We ran r2SCAN+rVV10 on NiAuBe [P4mm] and found that its theoretical density is 12.57 g/cm³, its crystal binding energy relative to isolated atoms is 4.39 eV per atom and its density of states at the Fermi level is 0.441 per eV per atom.
We ran r²SCAN on a (10-1)-oriented surface of La7Ti8Sb8AsO48 [No. 1] and found that its surface energy is 0.9 J m⁻².
When orthorhombic SRO is calculated with r²SCAN, the calculated band-gap energy is 0.0 eV. In the lab, it shows a band gap of 0 eV (a metal, no gap).
We ran r²SCAN on a (021)-oriented surface of Co19Si8B4 [No. 5] and found that its surface energy is 2.4 J m⁻².
We ran a hybrid's calculation of manganese's light (HSE06 ΔSCF on r2SCAN+U's structure, scaled to measurement) on Cd3Sc2Ge3O12 [No. 230] and found that its luminescence energy of divalent manganese is 2.22 eV.
We ran r²SCAN on a neutral vacant O site in Ta3NbO4(AsO4)4 [No. 75] and found that its vacancy-induced change in total magnetic moment is 0.00 Bohr magnetons.
When Li17Zr9N17 [No. 160] is calculated with r²SCAN, the bulk modulus B is 135 GPa.
When a neutral vacant Pt site in Pt3Zn7 [No. 44] (at the Pt-rich extreme) is calculated with r²SCAN, the formation energy E_f is 0.5 eV.
We ran r²SCAN on Sc7Al [No. 164] and found that its volume per atom is 23 Å^3/atom.
When a (10-12)-oriented surface of Hf5GaGe3 [No. 193] is calculated with r²SCAN, the surface energy is 1.8 J m⁻².
When Sc2GeSe4 [No. 227] is calculated with r2SCAN+rVV10, the theoretical density is 4.45 g/cm³, the energy relative to competing phases is 87 meV/atom and the crystal binding energy relative to isolated atoms is 4.71 eV per atom.
We ran r²SCAN on Sr8Ca8Y7Ru8O45(BO3) [No. 1] and found that its ΔEf is -2.7 eV per atom.
We ran r2SCAN+rVV10 on Sr4SiTeSe [No. 24] and found that its theoretical density is 4.33 g/cm³, its energy relative to competing phases is 68 meV/atom and its crystal binding energy relative to isolated atoms is 3.95 eV per atom.
We ran r²SCAN on a (001)-oriented surface of W9InAs2 [No. 123] and found that its E_vac − EF is 3.7 eV.
When Cs2K2Mg3F10 [No. 139] is calculated with r2SCAN+rVV10, the volume per atom is 15 Å^3/atom.
We ran HSE on Mg9W12(OH)2S24I4Cl12 [No. 143] and found that its calculated band-gap energy is 2.2 eV.